DFT results

| compound | space group | expt. | method | bulk modulus [GPa] |
|---|---|---|---|---|
| Pd2NiSn4 | R-3m | - | MACE-MPA-0 (machine-learned potential) | 84 |
| MgRh2Al | P4/mmm | - | PET-OMAD-S (machine-learned potential) | 150 |
| MnGaAl2 | I4/mmm | - | PET-OMat-S (machine-learned potential) | 108 |
| CuAlTe2 | P3m1 | - | PET-OMat-S (machine-learned potential) | 46 |
| ordered Mg0.2Cd0.6Hg0.2Se0.2Te0.8 | Cm | - | MACE-MPA-0+D3(BJ) (machine-learned potential) | 39 |
| C40 TaSi2 | - | bulk modulus = 192.5 GPa (295 K, resonant ultrasound spectroscopy) | GGA-PBEsol | 197 |
| La4CSe3 | P2/c | - | GGA-PBEsol | 79 |
| ordered Cs2S0.5Se0.5 | R-3m | - | MACE-MPA-0 (machine-learned potential) | 18 |